Computed values

Calculations on Hf3ZrS6Se2 [Pm] with PBE+D3(BJ) yield a lowest ω_opt(Γ) (< 0 if imaginary) of 25.98 1/cm.

Calculations on InAlO3 [P63/mmc] with GGA-PBEsol yield an electron effective mass of 0.27 mₑ.

With PBE0, we obtain for BeP₂SSc₂ [P6̄m2] (pressurized to 6 GPa) a computed bandgap energy of 1.47 eV.

With GGA-PBEsol, we obtain for HfSiC2 [P63mc] (at 10 GPa) a volume of 12.3 Å^3/atom.

With HSE03, we obtain for samarium monosulfide [Fm3̄m] a total magnetic moment per atom of 2.99 μB per atom.

With PET-OMat-S+D3(BJ) (machine-learned potential), we obtain for tin nitride [P31c] a lowest ω_opt(Γ) (< 0 if imaginary) of 51.88 1/cm.

With GGA-PBE, we obtain for N₅V₂W₃ [P6̄m2] (uniaxial [0001] strain of +2.4%, laterally clamped) a density of states within about 0.2 eV of the Fermi energy of 0.382 states/eV per atom, a strain energy of 12.38 meV per atom and a uniaxial stress (tension positive) of 16.94 GPa.

With GGA-PBEsol, we obtain for BrI₂Rb₃ [P4/mmm] a density of 4.204 g cm⁻³, a mean nearest-neighbor separation of 3.675 angstrom, a cell parameter a of 4.266 angstrom, a lattice parameter c of 12.81 angstrom and a mean first-shell distance ⟨R⟩ for the Rb site of 3.879 angstrom.

With GGA-PBE, we obtain for CO₄Ti [I4₁/amd] a computed bandgap energy of 2.11 eV.

With RPBE, we obtain for SSeZn₂ [P3m1] (-1.5% isotropic strain within the (0001) plane) a volume of 22.2 Å^3/atom.

Calculations on GaO₃Sc [R3m] (in the unit cell of GaAlO₃) with GGA-PBEsol yield a mean nearest-neighbor separation of 1.888 angstrom and an average nearest-neighbor distance at the 5-coordinate Sc site of 1.912 angstrom.

With GGA-PBE, we obtain for Al₉Fe₂K [P6/mmm] a computed Eg sampled on the k-grid (possibly larger than the full-zone gap, set to 0 when less than 0.1 eV) of 0.00 eV.

With GGA-PBEsol, we obtain for HfZr3O8 [P-4m2] an electron effective mass of 0.85 mₑ.

Calculations on Nb2VN3 [P-3m1] (at 3 GPa) with GGA-PBEsol yield a cell parameter a of 3.017 angstrom, a lattice parameter c of 7.420 angstrom, a density of 7.916 g cm⁻³, a mean nearest-neighbor separation of 2.120 angstrom, a d_min(V–first shell) of 2.068 angstrom and a first-shell V bond distance (max.) of 2.068 angstrom.

With r²SCAN, we obtain for monoclinic sodium hydroxide (+0.75% isotropic strain within the (010) plane) an electron effective mass of 0.49 mₑ.

Calculations on AuGaSe₂ [P3m1] with r²SCAN yield a volume of 25.8 Å^3/atom.

With LDA, we obtain for GaInO₆Sc₂ [R3̄] (R3̄ ordering, 100% unlike pairs) a volume of 11.1 Å^3/atom.

With MACE-MPA-0 (machine-learned potential), we obtain for Al3As2Sb [I-4m2] (+0.75% uniaxial strain along [001]) a volume of 25.3 Å^3/atom.

Calculations on N₃TaW₂ [P6̄m2] (-1% isotropic strain within the (0001) plane) with PET-OMAD-S (machine-learned potential) yield a strain energy of 3.558 meV per atom and an average in-plane stress (tensile positive) of -5.651 GPa.

Calculations on CsGaO₆Re₂ [P4/mmm] with GGA-PBE (remark: doubtful) yield a total magnetic moment per atom of 0.00 μB per atom.

With GGA-PBEsol, we obtain for InMo₄Se₈ [F4̄3m] a ΔHf of -0.58 eV atom⁻¹.

Calculations on Nb₂O₈ScV [C222] (in the unit cell of ScAlNb₂O₈) with MS2 yield a total magnetic moment per atom of 0.16 μB per atom.

With PET-OMat-S (machine-learned potential), we obtain for BaY2MnO5 [Immm] (+0.8% uniaxial strain along [100]) a volume of 14.8 Å^3/atom.

With PW91, we obtain for Li₂MgSb [P6₃/mmc] a volume of 22.9 Å^3/atom.

Calculations on ε-titanium hydride with revPBE yield a density of states within about 0.2 eV of the Fermi energy of 0.521 states/eV per atom.

Calculations on AsNb₂P [Cm] (-3% axial strain in the [100] direction) with r²SCAN yield a first-shell Nb bond distance (max.) of 2.633 angstrom and an average transverse strain of 0.786 %.

Calculations on PPbTeY [P4/mmm] with GGA-PBE yield a lowest ω_opt(Γ) (< 0 if imaginary) of -63.33 1/cm.

Calculations on CaI₄Li₂ [P4̄2m] with GGA-PBE (remark: without LO-TO splitting) yield a highest-frequency Γ mode without LO–TO splitting of 289 1/cm.

Calculations on orthorhombic bismuth trifluoride (-1.5% isotropic strain within the (001) plane) with PET-OMAD-S (machine-learned potential) yield a strain energy of 2.263 meV per atom and an average in-plane stress (tensile positive) of -1.735 GPa.

With PBE+U, we obtain for CoEu₃O₉Ta₂ [P3̄m1] a total magnetic moment per atom of 1.60 μB per atom.

In experiments on Mg (P63/mmc) at ambient pressure, the volume is 23.24 Å³/atom (diffraction). Calculations on α-magnesium (pressurized to 1 GPa) with MEAM (force field) yield a volume of 22.6 Å^3/atom.

With r²SCAN, we obtain for a sheet of MoSTe (-1% uniaxial strain along a shortest lattice vector) a hole effective mass mh* harmonically averaged over directions of 4.425 mₑ, a strain energy of 1.129 meV per atom and a σ2D (uniaxial, tensile positive) of -1.108 N/m.